{"formula": "rutile-type iridium oxide", "case": "ε_[001] = +2%, uniaxial", "xc": "GGA-PBEsol", "atomic volume [A^3/atom]": 11, "measured": "unstrained IrO2 (P42/mnm): volume = 10.68 Å³/atom (diffraction)"}
{"formula": "cotunnite-type calcium hydride", "sg": "Pnma", "xc": "PET-OMat-S (machine-learned potential)", "atomic volume [A^3/atom]": 12, "measured": "volume = 11.98 Å³/atom (diffraction)"}